Simulation summary

With HSE06@PBE, we obtain for a (0001)-oriented surface of corundum-type indium(III) oxide (14.5 Å thick film) an electron affinity of 4.86 eV. Measurements on In2O3 (Ia-3) find an electron affinity of 4.5 eV.

Calculations on a (10$\bar{1}$0)-oriented surface of wurtzite indium(III) antimonide (4.0 Å thick film) with PW91 yield an electron affinity of 3.49 eV. Experimentally, InSb (cubic, F-43m) has an electron affinity of 4.59 eV.

Calculations on orthorhombic Hg$_{3}$CdSTe$_{3}$ [#25] with optB88-vdW yield a volume of 32.7 Å³/atom.

With PBEsol, we obtain for rhombohedral Al$_{4}$CuPt [#166] a bulk modulus of 119 GPa.

Calculations on Sc8InGaAl2N12 [P-1] with PBE0 yield a calculated band gap of 2.54 eV.

Calculations on tetragonal Sr$_{4}$H$_{4}$BrCl$_{3}$ [#107] with PBE (remark: doubtful) yield a hole mass (harmonic mean over directions) of 7.569 m_e.

Calculations on monoclinic Sb$_{3}$AlGa$_{2}$P$_{2}$As$_{4}$ [#8] with r2SCAN (remark: doubtful: it includes the strain energy of another functional's geometry) yield a formation energy of -0.14 eV/atom.

With PBE, we obtain for Tl4In4ICl3Br4 [I4mm] a volume of 33.2 Å³/atom.

With PBE, we obtain for a (10$\bar{1}$0)-oriented surface of hexagonal BaNaP [#189] (13.6 Å thick film) (remark: doubtful: it includes the strain energy of another functional's geometry) a surface energy of 0.55 J/m2.

With PBE, we obtain for orthorhombic Ti$_{2}$GeSi$_{3}$ [#20] a density of states within about 0.4 eV of the Fermi level of 0.353 states/eV per atom.

Calculations on the (10-10) surface of CaMgS2 [R-3m] (4.5 Å film) with HSEsol yield an electron affinity of 2.58 eV.

Calculations on triclinic potassium iodate with PBE0 yield a calculated widest gap near the Fermi level of 4.652 eV and a calculated gap between filled and empty levels of 4.652 eV. Measurements on it find an optical gap of 4.02 eV (single crystal, 298 K, optical absorption edge).

Calculations on a neutral Pb vacancy defect (site 3 of 3) in monoclinic Pb$_{5}$S$_{3}$Se$_{2}$ [#12] (vs. pure elements, 30 atoms/cell) with PBE (remark: doubtful: it includes the strain energy of another functional's geometry) yield a formation energy of 2.09 eV.

Calculations on a neutral Ge vacancy (site 5 of 5) in Sn2Ge5Si [P3m1] (under -2.4% of biaxial strain in the (0001) plane, 32-atom cell) with PBE yield a calculated gap between filled and empty levels of 0.000 eV.

With PBE, we obtain for a neutral Fe-on-S antisite in marcasite iron(II) disulfide [#58] (24-atom supercell at +2% equibiaxial strain parallel to (001), Fe-rich growth conditions) a formation energy of 1.80 eV.

Calculations on a (1 1 0)-oriented surface of orthorhombic AgPAsI [#25] (11.0 Å thick film) with r2SCAN (remark: doubtful: the cells may differ in a second way, such as a distortion that only some of them made, so their differences needn't come from the stated change) yield an ionization potential of 4.92 eV.

Calculations on cubic In$_{2}$RuLi [#225] with PBE yield a lattice constant a of 6.524 Å. In experiments on it, a = 6.439 Å (diffraction).

Calculations on trigonal Al$_{3}$GaN$_{4}$ [#156] (+3% biaxial strain in the (0001) plane) with HSE06@PBE yield a calculated widest gap near the Fermi level of 4.272 eV and a calculated gap between filled and empty levels of 4.272 eV. Measurements on Al0.75Ga0.25N (alloy, wurtzite, P63mc) find a band gap of 5.25 eV (film, 300 K, deep-UV photoluminescence).

Calculations on the (100) surface of Cd2ZnTe3 [Imm2] (6.7 Å film) with HSE06@PBE yield a calculated smallest direct gap of 2.287 eV.

With PBE+D3, we obtain for the (11-20) surface of Ga2AlP3 [P3m1] (5.8 Å film) an electron affinity of 5.01 eV.

With PBE, we obtain for a (1 1 0)-oriented surface of β-silicon carbide (H-terminated 18.6 Å slab) a surface energy relative to the bulk and H2 molecules of -0.101 J/m².

Calculations on a (1 1 0)-oriented surface of zincblende gallium(III) nitride [#216] (4.8 Å thick film) with LDA yield an ionization potential of 5.87 eV. Experiment gives GaN (P63mc) an ionisation energy of 7.5 eV (p-type; sum of electron affinity and band gap).

Calculations on a neutral Al interstitial in GaAl4As5 [Imm2] (30-atom cell, from the pure elements) with PET-OMat-S+D3(BJ) (machine-learned potential) yield a formation energy of 3.21 eV.

With PET-OMat-S (machine-learned potential), we obtain for trigonal AlGaN$_{2}$ [#156] a volume of 11.2 Å³/atom.